DFT results

We ran HSE06+D3(BJ) on Pt$_{3}$SSe$_{3}$Te$_{2}$ (P3m1, no. 156) (remark: doubtful: it relaxed to a cell whose proportions differ from the given one's by over 8%) and found that its D(E) averaged from about 0.2 eV below to about 0.2 eV above E$_{F}$ is 0.261 states/eV per atom.
We ran r²SCAN on IrCd$_{2}$ (Fm$\bar{3}$m, no. 225) and found that its D(E) averaged from about 0.2 eV below to about 0.2 eV above E$_{F}$ is 0.404 states/eV per atom, its mean magnitude of the group velocity on the Fermi surface is 6.422 10⁵ m/s, its direction-averaged ω$_{p}$ is 5.128 eV and its orientationally averaged ρλ figure of merit is 14.70 10⁻¹⁶ Ω m².
We ran r²SCAN on BaZn$_{2}$InSn (I$\bar{4}$m2, no. 119) and found that its D(E) averaged from about 0.2 eV below to about 0.2 eV above E$_{F}$ is 0.354 states/eV per atom, its direction-averaged ω$_{p}$ is 4.956 eV, its intraband plasma frequency ω$_{p}$ (E ∥ ab) is 5.638 eV, its c-axis Drude plasma frequency is 3.179 eV, its orientationally averaged ρλ figure of merit is 17.09 10⁻¹⁶ Ω m² and its in-plane ρλ product is 13.82 10⁻¹⁶ Ω m².
We ran MS1 on IrCoAl$_{2}$ (Fm$\bar{3}$m, no. 225) and found that its D(E) averaged from about 0.2 eV below to about 0.2 eV above E$_{F}$ is 0.424 states/eV per atom and its mean magnitude of the group velocity on the Fermi surface is 3.029 10⁵ m/s.
When BaAgAl (P4/nmm, no. 129) is calculated with WC, the D(E) averaged from about 0.2 eV below to about 0.2 eV above E$_{F}$ is 0.849 states/eV per atom.
When LaNiO$_{3}$ (Imma, no. 74) is calculated with AM05, the D(E) averaged from about 0.2 eV below to about 0.2 eV above E$_{F}$ is 0.388 states/eV per atom.
When A15 Nb$_{3}$Sn is calculated with LDA, the D(E) averaged from about 0.2 eV below to about 0.2 eV above E$_{F}$ is 1.496 states/eV per atom.
In experiments on MnCo2Ge (Fm-3m), the ordered moment is 3.61 μB (for Mn, spin moment, neutron scattering). When Heusler MnCo$_{2}$Ge is calculated with r²SCAN, the D(E) averaged from about 0.2 eV below to about 0.2 eV above E$_{F}$ is 0.322 states/eV per atom, the mean magnitude of the group velocity on the Fermi surface is 5.358 10⁵ m/s, the spin polarisation near the Fermi level is 78.14 % and the highest spin magnetic moment among all atomic sites is 3.246 μB.
When Au7Ge (Fm-3m) is calculated with PBEsol, the D(E) averaged from about 0.2 eV below to about 0.2 eV above E$_{F}$ is 0.278 states/eV per atom.
When Co4N (Pm-3m) is measured, the ordered moment is 1.48 μB (film, for Co, 300 K, XMCD). When antiperovskite Co$_{4}$N (-1.5% biaxial strain in the (111) plane) is calculated with AM05, the D(E) averaged from about 0.2 eV below to about 0.2 eV above E$_{F}$ is 1.343 states/eV per atom, the spin polarisation near the Fermi level is -76.09 %, the highest spin magnetic moment among all atomic sites is 1.886 μB, the strain energy is 5.375 meV atom⁻¹ and the mean in-plane normal stress in the tension-positive convention is -5.853 GPa.
We ran r2SCAN+SOC on PbCdSnSe$_{3}$ (P3m1, no. 156) (on the lattice of PbCdSnS3) and found that its D(E) averaged from about 0.2 eV below to about 0.2 eV above E$_{F}$ is 0.018 states/eV per atom.
We ran PBEsol on W$_{3}$Pd (Pm$\bar{3}$n, no. 223) and found that its D(E) averaged from about 0.2 eV below to about 0.2 eV above E$_{F}$ is 0.913 states/eV per atom, its arithmetic mean of the Voigt and Reuss shear moduli is 104.2 GPa, its Young's modulus (Voigt–Reuss–Hill average) is 280.0 GPa, its C$_{11}$ is 579.7 GPa, its C$_{12}$ is 159.2 GPa and its C$_{44}$ is 62.39 GPa.
We ran r2SCAN+rVV10 on CuNi$_{2}$Co$_{3}$ (P4/mmm, no. 123) and found that its D(E) averaged from about 0.2 eV below to about 0.2 eV above E$_{F}$ is 0.573 states/eV per atom, its spin polarisation near the Fermi level is -56.52 % and its highest spin magnetic moment among all atomic sites is 1.988 μB.
We ran HSE06 on MgLuCu$_{3}$Ag (R3m, no. 160) (on the lattice of MgScCu3Ag) and found that its D(E) averaged from about 0.2 eV below to about 0.2 eV above E$_{F}$ is 0.409 states/eV per atom.
When Ag$_{5}$Sn (R32, no. 155) is calculated with PBEsol, the D(E) averaged from about 0.2 eV below to about 0.2 eV above E$_{F}$ is 0.264 states/eV per atom, the arithmetic mean of the Voigt and Reuss shear moduli is 28.88 GPa, the Young's modulus (Voigt–Reuss–Hill average) is 79.53 GPa, the C$_{11}$ is 146.9 GPa, the C$_{12}$ is 105.6 GPa and the C$_{13}$ is 74.31 GPa.
When MnRu$_{2}$As (Fm$\bar{3}$m, no. 225) is calculated with WC, the D(E) averaged from about 0.2 eV below to about 0.2 eV above E$_{F}$ is 0.638 states/eV per atom, the mean magnitude of the group velocity on the Fermi surface is 3.191 10⁵ m/s, the spin polarisation near the Fermi level is 91.48 % and the highest spin magnetic moment among all atomic sites is 3.281 μB.
We ran HSE06 on TiRu$_{2}$CN$_{2}$ (Cm, no. 8) (on the lattice of TiMo2CN2) and found that its D(E) averaged from about 0.2 eV below to about 0.2 eV above E$_{F}$ is 0.345 states/eV per atom.
When Zr$_{2}$PdAl$_{3}$ (R$\bar{3}$m, no. 166) is calculated with LDA, the D(E) averaged from about 0.2 eV below to about 0.2 eV above E$_{F}$ is 1.025 states/eV per atom.
When TaGaAs (P4/nmm) is calculated with HSE06, the D(E) averaged from about 0.2 eV below to about 0.2 eV above E$_{F}$ is 0.312 states/eV per atom.
We ran HISS on ScPd$_{5}$Si (P4/mmm, no. 123) and found that its D(E) averaged from about 0.2 eV below to about 0.2 eV above E$_{F}$ is 0.139 states/eV per atom.
We ran r²SCAN on Hf$_{2}$MoSb (P4/mmm, no. 123) and found that its D(E) averaged from about 0.2 eV below to about 0.2 eV above E$_{F}$ is 0.642 states/eV per atom, its mean magnitude of the group velocity on the Fermi surface is 4.335 10⁵ m/s, its direction-averaged ω$_{p}$ is 4.589 eV, its intraband plasma frequency ω$_{p}$ (E ∥ ab) is 4.032 eV, its c-axis Drude plasma frequency is 5.536 eV and its orientationally averaged ρλ figure of merit is 12.16 10⁻¹⁶ Ω m².
As measured, MnPd2In (Fm-3m) has an ordered moment of 4.3 μB (cubic, for Mn, 4.2 K). When MnPd2In (Fm-3m) is calculated with HISS, the D(E) averaged from about 0.2 eV below to about 0.2 eV above E$_{F}$ is 0.309 states/eV per atom, the spin polarisation near the Fermi level is -12.71 % and the highest spin magnetic moment among all atomic sites is 4.619 μB.
We ran HSE06 on MgRhCuGa (Pmmm, no. 47) (remark: doubtful: it relaxed to a cell whose proportions differ from the given one's by over 8%) and found that its D(E) averaged from about 0.2 eV below to about 0.2 eV above E$_{F}$ is 0.319 states/eV per atom and its mean magnitude of the group velocity on the Fermi surface is 8.405 10⁵ m/s.
We ran PBEsol on ZrIr$_{2}$Zn (P4/mmm, no. 123) and found that its D(E) averaged from about 0.2 eV below to about 0.2 eV above E$_{F}$ is 0.224 states/eV per atom and its mean magnitude of the group velocity on the Fermi surface is 5.766 10⁵ m/s.